r2SCAN predicts that ordered Al0.5In0.25Ga0.25P0.25Sb0.75 (space group Amm2, no. 38) has a ΔHf of -0.23 eV atom⁻¹.
TM predicts that Ba3Hf2ZrO9 (space group P-3m1, no. 164) has a calculated smallest direct gap of 3.723 eV.
HSE12+SOC predicts that Ta5Mo (space group P4/mmm) has a calculated E_gap of 0.00 eV.
PET-MAD-S 1.6 (machine-learned potential) predicts that stannite Cu2CdGeSe4 (space group I-42m) has a ΔHf of -0.42 eV atom⁻¹.
r2SCAN predicts that PtPb2 (space group Fm-3m, no. 225) has a density of 13.13 g/cc, a mean NN distance of 2.926 Å, a unit cell dimension a of 6.756 Å and an avg. NN distance at the Pb site (4 neighbors) of 2.926 Å.
AM05 predicts that LaCo2Ga (space group R-3m, no. 166) has a mean density of states in a window of roughly ±0.2 eV centred on EF of 1.108 states/eV per atom, an average vF of 2.500 10⁵ m/s, a spin polarization around the Fermi energy of -28.55 % and a maximum atom-resolved spin moment of 0.357 μB.
r2SCAN gives YAlN2 (space group P3m1, no. 156) (-0.5% biaxial strain in the (10-10) plane) (remark: without LO-TO splitting) a highest-frequency Γ mode without LO–TO splitting of 732 cm^-1.
r2SCAN predicts that Y3Ru2Zn (space group P4/mmm, no. 123) has a mean density of states in a window of roughly ±0.2 eV centred on EF of 0.644 states/eV per atom, a polarization-averaged intraband plasma energy of 5.069 eV, a Drude ħω_p (ab-plane component) of 5.356 eV, an unscreened plasma frequency along c of 4.439 eV, a direction-averaged ρλ of 11.34 10⁻¹⁶ Ω m² and a (ρλ)_ab of 9.988 10⁻¹⁶ Ω m².
DD-r2SCANH predicts that Y2CN2O2 (space group P63/mmc, no. 194) (+2.25% uniaxial strain along [0001]) has a calculated E_gap of 6.27 eV.
r2SCAN predicts that TaFeCoSi (space group F-43m, no. 216) has a ΔHf of -0.37 eV atom⁻¹.
mBJ gives Ca2LaNbO6 (space group R3) (at 8 GPa) a calculated smallest direct gap of 4.705 eV.
optB88-vdW predicts that AgInGa4S4Se4 (space group P-42m, no. 111) has a calculated E_gap of 0.25 eV.
HSE06 predicts that NaYSSe (space group R3m, no. 160) has a lowest ω_opt(Γ) (< 0 if imaginary) of 118.9 cm^-1.
r2SCAN predicts that VP2 (space group C2/m, no. 12) (+1.6% uniaxial strain along [001], other dimensions held) has a mean density of states in a window of roughly ±0.2 eV centred on EF of 0.146 states/eV per atom, a strain energy of 3.702 meV/atom and a uniaxial stress σ (positive in tension) of 5.319 GPa.
Measurements on LaVO4 (monoclinic monazite, P21/c) at ambient pressure find a band gap of 3.4 eV (powder, 300 K, diffuse reflectance). DD-RSH-CAM predicts that LaVO4 (space group I41/a, no. 88) (at 1.5 GPa) has a calculated E_gap of 6.16 eV.
HSE06 predicts that Sr2Cu (space group Pnnm, no. 58) has a mean density of states in a window of roughly ±0.2 eV centred on EF of 0.620 states/eV per atom, a Hill shear modulus of 9.47 GPa, a Young's modulus (Voigt–Reuss–Hill average) of 24.07 GPa, a Poisson's ratio from the Hill-averaged bulk and shear moduli of 0.271, a longitudinal wave velocity of the polycrystalline aggregate of 3.084 km s⁻¹ and a polycrystalline transverse sound velocity of 1.730 km s⁻¹.
BLYP+D3(BJ) predicts that CdIn2TeSSe2 (space group P1, no. 1) has a ΔHf of -0.58 eV atom⁻¹.
r2SCAN predicts that Hf2Ta3Pt (space group R-3m, no. 166) (on the lattice of Hf2V3Pt) (remark: without LO-TO splitting) has a highest-frequency Γ mode without LO–TO splitting of 325 cm^-1.
r2SCAN gives TaRu2Ti (space group Fm-3m, no. 225) a ΔHf of -0.61 eV atom⁻¹.
LDA gives Hf2RhAu (space group P4/mmm) (on the lattice of Hf2RhZn) a mean density of states in a window of roughly ±0.2 eV centred on EF of 0.915 states/eV per atom and an average vF of 4.672 10⁵ m/s.
DD-PBE0 predicts that K2YO6I (space group Fm-3m, no. 225) (+3% biaxial strain in the (001) plane, other dimensions held) has a calculated E_gap of 5.14 eV.
r2SCAN gives InGa2BSb3P (space group Cm, no. 8) (on the lattice of InGa2BAs3P) a mean density of states in a window of roughly ±0.2 eV centred on EF of 0.091 states/eV per atom.
MACE-MPA-0 (machine-learned potential) gives Pd3Al2GaO6 (space group C2/m, no. 12) a polycrystalline transverse sound velocity of 2.293 km s⁻¹ and a θD from elastic constants of 343.2 K.
HSE06 gives MgGa2Se2Te2 (space group C2) (+2% biaxial strain in the (100) plane, other dimensions held) a calculated E_gap of 2.20 eV.